Calculated properties

At the PET-OMat-S (machine-learned potential) level, Sc<sub>8</sub>SiC<sub>5</sub> (space group I-4) shows a G<sub>VRH</sub> of 59.58 GPa, a VRH Young's modulus of 148.3 GPa, a highest Γ-point phonon frequency of the simulation cell of 629.2 cm-1, a mixing energy relative to Sc<sub>4</sub>C<sub>3</sub> and Sc<sub>4</sub>Si<sub>3</sub> in the I-43d structure of 87.40 meV atom⁻¹, a ν<sub>VRH</sub> of 0.244 and a v<sub>L</sub> (polycrystal) of 7.226 km/s.

At the HSE06 level, CoAgSn<sub>4</sub> (space group P4/mmm) shows a mean atomic volume of 22.3 A^3/atom.

At the PBEsol level, rock-salt TiC (space group Fm-3m) (+1.5% uniaxial strain along [110]) shows a lowest zone-center optical phonon frequency (negative if imaginary) of 516.5 cm-1.

Experiment gives GeS2 (P21/c) a formation enthalpy of -125 kJ/mol (at 298 K, by fluorine bomb calorimetry). According to r2SCAN, GeS<sub>2</sub> (space group Ibam) (remark: doubtful: it relaxed to a cell whose proportions differ from the given one's by over 8%) has a ΔE<sub>f</sub> of -0.40 eV atom⁻¹.

At the r2SCAN level, Mg<sub>2</sub>ZrN<sub>2</sub> (space group P-3m1) (-2% uniaxial strain parallel to [0001]) shows a density of electronic states g(E) within roughly 0.2 eV on either side of the Fermi level of 0.224 states/eV per atom, an E(ε) − E(0) of 3.982 meV atom⁻¹ and a σ (uniaxial, tension positive) of -4.702 GPa.

According to r2SCAN, Nb4Mn (space group I4/m) (+1% biaxial strain in the (001) plane) has a density of electronic states g(E) within roughly 0.2 eV on either side of the Fermi level of 0.884 states/eV per atom, an E(ε) − E(0) of 2.862 meV atom⁻¹ and an avg. in-plane stress (+ = tension) of 2.632 GPa.

According to r2SCAN, Sr<sub>2</sub>YScPt<sub>4</sub>Zn<sub>2</sub> (space group C222) has a lowest zone-center optical phonon frequency (negative if imaginary) of 48.43 cm-1.

According to PET-OMAD-S (machine-learned potential), Hf<sub>4</sub>CN<sub>3</sub> (space group Cmmm) has a B<sub>0</sub> of 258 GPa.

At the r2SCAN level, Cu3Te2 (space group R32) shows a density of electronic states g(E) within roughly 0.2 eV on either side of the Fermi level of 0.651 states/eV per atom, an orientationally averaged unscreened plasma frequency of 3.324 eV, an ω<sub>p</sub> (basal plane) of 3.679 eV, a free-carrier plasma energy in the c direction of 2.465 eV, an orientation-averaged ρλ product of 16.58 10⁻¹⁶ Ω m² and an in-plane ρλ product of 13.96 10⁻¹⁶ Ω m².

At the r2SCAN level, ZrSeTe (space group F-43m) (remark: without LO-TO splitting) shows a highest Γ-point phonon frequency of 235 cm-1.

According to r²SCAN0, KCuSe (space group P6<sub>3</sub>/mmc) has a calculated energy band gap of 2.17 eV.

According to optPBE-vdW, MgScHf (space group P3m1) has an in-plane ρλ product of 17.50 10⁻¹⁶ Ω m² and a product of resistivity and electron mean free path along the c direction of 36.02 10⁻¹⁶ Ω m².

According to r2SCAN, Cs<sub>3</sub>Li<sub>2</sub>I<sub>5</sub> (space group Imm2) has an average electron effective mass of 0.32 m₀.

According to LDA, K<sub>2</sub>CdGeSe<sub>4</sub> (space group I-4) (remark: doubtful: the cell is unstable against strain in DFT) has an elastic constant C<sub>11</sub> of 59.52 GPa, an elastic constant C<sub>12</sub> of 23.21 GPa, an elastic constant C<sub>13</sub> of 19.37 GPa, an elastic constant C<sub>33</sub> of 25.15 GPa and an elastic constant C<sub>44</sub> of 10.25 GPa.

At the HSE06 level, CuIn3Sb2Te2 (space group P-4m2) (-3% uniaxial strain along [100], other dimensions held) shows a calculated energy band gap of 0.54 eV.

At the r2SCAN level, In<sub>3</sub>AlP<sub>4</sub> (space group I-42m) (-2.4% biaxial (100) strain at constant perpendicular cell length) shows a static ε<sub>r</sub> of 11.2.

At the PBEsol+D3(BJ) level, Sr<sub>6</sub>As<sub>3</sub>I<sub>2</sub>Cl (space group C2/m) (remark: doubtful) shows an average electron effective mass of 0.44 m₀.

At the r2SCAN level, AlGa<sub>2</sub>P<sub>2</sub>Sb (space group Cm) (under biaxial strain of -2% in the (100) plane) (remark: without LO-TO splitting) shows a highest Γ-point phonon frequency of 442 cm-1.

According to r2SCAN, Y<sub>4</sub>As<sub>3</sub>N (space group Pm-3m) (remark: doubtful: the cell and its end members may not have kept one structure) has a mixing energy relative to YN and YAs in the Fm-3m structure of 311.0 meV atom⁻¹.

According to LDA, Al<sub>3</sub>P<sub>2</sub>As (space group Imm2) has a v<sub>L</sub> (polycrystal) of 7.079 km/s, a polycrystalline shear wave velocity of 3.945 km/s and a θ<sub>D</sub>^el of 474.9 K.

At the r2SCAN level, Fe<sub>2</sub>Al<sub>3</sub>Ga (space group C2) shows a directional harmonic mean hole mass ⟨1/m<sub>h</sub>*⟩⁻¹ of 0.277 m₀, a highest Γ-point phonon frequency of the simulation cell of 493.9 cm-1 and a mixing energy relative to FeAl<sub>2</sub> and FeGa<sub>2</sub> in the Fddd structure of -7.701 meV atom⁻¹.

According to HSE06, NbWAl (space group Fmm2) has a density of electronic states g(E) within roughly 0.2 eV on either side of the Fermi level of 0.272 states/eV per atom.

At the optB88-vdW level, BaGaSi (space group P-6m2) shows a ΔE<sub>f</sub> of -0.51 eV atom⁻¹.

At the HSE06 level, Ga3BN2P2 (space group P3m1) (remark: without LO-TO splitting) shows a highest Γ-point phonon frequency of 897 cm-1.